- orthorhombic HfTi2CN2 in No. 44: PBEsol longest Hf bond length in the first coordination shell 2.221 angstrom
- cubic CdAg2Mg in No. 225: PBEsol lowest optical-branch frequency at the BZ center (negative for an imaginary mode) 93.65 cm⁻¹
- rhombohedral CrZr2HfF12 in No. 166, (0001) plane strained biaxially by +3.6%: PBEsol (remark: doubtful) net magnetic moment μ 0.28 μB per atom
- trigonal SnZrO4 in No. 164, (0001) plane strained biaxially by -1.5%: HSE06@PBE calculated band gap 3.92 eV
- monoclinic VNaO2 in No. 12, (001) plane strained biaxially by +0.5%: PBEsol mean atomic volume 10.1 Å3/atom
- trigonal AlGa3N4 in No. 156, [0001] axis strained uniaxially by +2%: PET-OMat-S (machine-learned potential) E_strain 4.655 meV atom⁻¹, applied uniaxial stress (σ > 0 for tension) 6.591 GPa
- trigonal GeBiGa3Te7 in No. 156: rev-vdW-DF2 near-Fermi-level density of states (DOS, window half-width ≈ 0.4 eV) 0.366 states/eV per atom
- tetragonal MoHfO5 in No. 107: r2SCAN length of lattice vector a 5.265 angstrom, lattice constant c 9.592 angstrom, crystallographic density Dx 4.426 g/cm^3, average nearest-neighbor distance 1.856 angstrom
- orthorhombic germanium dioxide (GeO2) in No. 20: PBE+D3(BJ) mean atomic volume 15.8 Å3/atom; vs measured: GeO2 (P42/mnm): volume = 9.26 Å³/atom (diffraction)
- CuAu-I ordered InGaAs2 in P-4m2: AM05 mean atomic volume 26.0 Å3/atom
- rhombohedral Al2CuTi in No. 160: SCAN near-Fermi-level density of states (DOS, window half-width ≈ 0.2 eV) 0.547 states/eV per atom
- trigonal Al4In2AsPSb4 in No. 156, applied [1-100]–[11-20] shear of +1.12%: SevenNet-0 (machine-learned potential) E_strain 0.204 meV atom⁻¹, shearing stress (τ) 0.199 GPa
- Ca2Mn6P5 in I4/mmm: PBE formation energy per atom -0.69 eV atom⁻¹
- trigonal HgCdSTe in No. 156, [0001] axis strained uniaxially by -0.5%: PBE lowest optical-branch frequency at the BZ center (negative for an imaginary mode) 22.82 cm⁻¹
- rhombohedral copper gallium sulfide (CuGaS2) in No. 160: revPBE+D3(BJ) formation energy per atom -0.58 eV atom⁻¹
- Al3As2Sb in P3m1, +0.5% biaxial strain in the (0001) plane: LDA calculated lowest direct band-gap energy E_dir 0.389 eV